Simulation summary

Sr2Pt2Sn (space group Immm) | PET-OMat-S (machine-learned potential) | cell volume per atom 26 Å^3/atom
Zr$_2$Zn$_3$Al (space group Pmm2) | r²SCAN | cell volume per atom 17 Å^3/atom
ordered MgS$_{0.6}$Se$_{0.2}$Te$_{0.2}$ (space group Imm2), under 2 GPa pressure | PET-OMAD-S (machine-learned potential) | cell volume per atom 24 Å^3/atom
Ni$_3$InSn$_2$ (space group Cmmm) | HSE | cell volume per atom 17 Å^3/atom
MgZrSiO$_5$ (space group Cc) | r²SCAN | cell volume per atom 12 Å^3/atom
MgNiAl$_2$ (space group Cmcm) | GGA-PBEsol | cell volume per atom 15 Å^3/atom
Cu3TaS3Te (space group R3m) | TM | cell volume per atom 21 Å^3/atom
NaIBr$_2$ (space group P6$_3$/mmc) | HISS | cell volume per atom 38 Å^3/atom
Zr$_3$In (space group Pmmm) | r²SCAN | cell volume per atom 23 Å^3/atom [experiment: Zr3In (Pm-3m): volume = 22.18 Å³/atom (diffraction)]
Ti$_4$In$_2$CO (space group P$\bar{3}$m1) | HSE | cell volume per atom 14 Å^3/atom
ordered Ba$_{0.5}$Sr$_{0.5}$ZnSi$_{0.5}$Sn$_{0.5}$ (space group P3m1) | vdW-DF2 | cell volume per atom 30 Å^3/atom
Ni$_2$Sn (space group Fd$\bar{3}$m) | TPSS | cell volume per atom 14 Å^3/atom
Hf$_2$GeN (space group P6$_3$/mmc) | HSE12s | cell volume per atom 15 Å^3/atom
B11 TiAu | BLYP | cell volume per atom 18 Å^3/atom [experiment: TiAu (Pm-3m): volume = 17.23 Å³/atom (diffraction)]
ditin trisulfide (Sn$_2$S$_3$) (space group P$\bar{3}$m1) | r2SCAN+rVV10 | cell volume per atom 23 Å^3/atom [experiment: Sn2S3 (Pnma): volume = 23.28 Å³/atom (diffraction)]
Cu$_2$Al (space group I4/mmm) | optB88-vdW | cell volume per atom 13 Å^3/atom
niobium digermanide (NbGe$_2$) (space group I4/mmm) | HISS | cell volume per atom 16 Å^3/atom
BeZn$_3$Te$_4$ (space group P$\bar{4}$m2), +1.2% (100) biaxial strain | OFR2 | cell volume per atom 27 Å^3/atom
BaHfSe$_3$ (space group P$\bar{1}$) | GGA-PBEsol | cell volume per atom 27 Å^3/atom
ordered K$_{1.5}$Na$_{0.5}$N$_2$F (space group Cm) | HSE | cell volume per atom 17 Å^3/atom
VNbP$_2$ (space group P$\bar{3}$m1) | r²SCAN | cell volume per atom 15 Å^3/atom
La$_3$Te$_2$S (space group P$\bar{3}$m1), under 4 GPa pressure | SCAN+rVV10 | cell volume per atom 29 Å^3/atom
Hg2AsI2 (space group P-1), at 2 GPa | LDA | cell volume per atom 27 Å^3/atom
TaPd$_2$ (space group Cmcm), +1.6% (001) biaxial strain | HISS+SOC (remark: doubtful) | cell volume per atom 16 Å^3/atom [experiment: unstrained TaPd2 (Immm): volume = 15.36 Å³/atom (diffraction)]
Zn5Se4Te (space group R3m) | vdW-DF-cx | cell volume per atom 25 Å^3/atom
AlBAs$_2$ (space group R3m), +2% (0001) biaxial strain | PET-MAD-S 1.6+D3(BJ) (machine-learned potential) | cell volume per atom 19 Å^3/atom
CsAg$_2$Cl$_2$I (space group P2$_1$/m) | r²SCAN | cell volume per atom 33 Å^3/atom
LaAu2Zn2 (space group Fmmm) | MACE-MPA-0 (machine-learned potential) | cell volume per atom 21 Å^3/atom
LaScGa$_4$ (space group P6/mmm) | SevenNet-0 (machine-learned potential) | cell volume per atom 21 Å^3/atom
BFCl$_2$ (space group Cmcm) | r2SCAN+D3(BJ) | cell volume per atom 22 Å^3/atom
Zr2NiAl (space group Pmm2) | SCAN+rVV10 | cell volume per atom 18 Å^3/atom
AuCuZnAl (space group F$\bar{4}$3m) | HSE | cell volume per atom 15 Å^3/atom